DFT results

Q: What does WC give for NiAgBi2 (P-3m1)?
A: The average DOS within approximately ±0.4 eV of the Fermi level is 0.427 states/eV per atom.

In experiments on unstrained BeTe (F-43m), the band gap is 2.8 eV (indirect).
Task: estimate the HSE12s result for BeTe (beryllium telluride) (F-43m) (+1.2% biaxial strain in the (110) plane).
Answer: calculated energy band gap 2.62 eV

Q: What does DFT-PBEsol give for La5YAl2C2 (I4/mmm)?
A: The bulk elastic modulus is 63 GPa.

Q: What does hybrid DFT (HSE06) give for TiZn2Sb (P4/mmm)?
A: The calculated energy band gap is 0.00 eV.

Q: What does PET-MAD-S 1.6 (machine-learned potential) give for ordered CaHf0.5Zr0.5Sb0.5P1.5 (Pm)?
A: The polycrystalline shear wave velocity is 3.162 km s⁻¹ and the elastic Debye temperature θD is 367.8 K.

Task: estimate the hybrid DFT (HSE06) result for CsAgS (P6_3/mmc) (on the lattice of RbAgS).
Answer: average nearest-neighbor distance 2.872 angstrom and mean Cs-site bond distance (CN = 12) 3.537 angstrom

Task: estimate the PET-OMAD-S (machine-learned potential) result for β1-trinickel silicide (+2% uniaxial strain along [110], other dimensions held).
Answer: lowest zone-centre optic mode frequency (negative when imaginary) 191.3 cm⁻¹

Q: What does DFT-PBEsol give for Zn2GeS4 (I-42m)?
A: The volumetric mass density is 3.808 g/cm³, the average nearest-neighbor distance is 2.257 angstrom, the lattice constant a is 5.389 angstrom, the unit cell dimension c is 9.960 angstrom and the mean Zn-site bond distance (CN = 4) is 2.322 angstrom.

Q: What does DFT-PBEsol give for TaRh (Cmcm)?
A: The heat of formation is -0.44 eV atom⁻¹.

In the lab, unstrained NbS2 (3-layer polytype, R3m) shows a highest zone-centre phonon of 450 cm⁻¹ (Raman spectroscopy).
Task: estimate the BEEF-vdW result for 2H-NbS2 (P63/mmc) (-2.4% biaxial strain in the (0001) plane) (remark: without LO-TO splitting).
Answer: top zone-centre optical mode 408 cm⁻¹

Q: What does DFT (r2SCAN) give for AgAlSeS (Cc)?
A: The mean clamped-ion dielectric constant is 5.682 and the static refractive index n(0) averaged over directions is 2.384.

Task: estimate the DFT-PBEsol result for HfZrCS (P-6m2).
Answer: volume 14.8 Å3/atom

Task: estimate the hybrid DFT (HSE06) result for Al6NP4As (P3m1).
Answer: heat of formation -0.64 eV atom⁻¹

Task: estimate the DFT (r2SCAN) result for InGa3Al2P2As4 (P1).
Answer: static εr 12.0

Task: estimate the r2SCAN+D3(BJ) result for CoAsO4 (C2/m) (+1.2% biaxial strain in the (100) plane).
Answer: lowest zone-centre optic mode frequency (negative when imaginary) 236.8 cm⁻¹

Task: estimate the DFT-PBEsol result for V2AlC (vanadium aluminum carbide) (R-3m) (on the lattice of Ti2AlC).
Answer: ρλ along the c-axis 10.09 10⁻¹⁶ Ω m²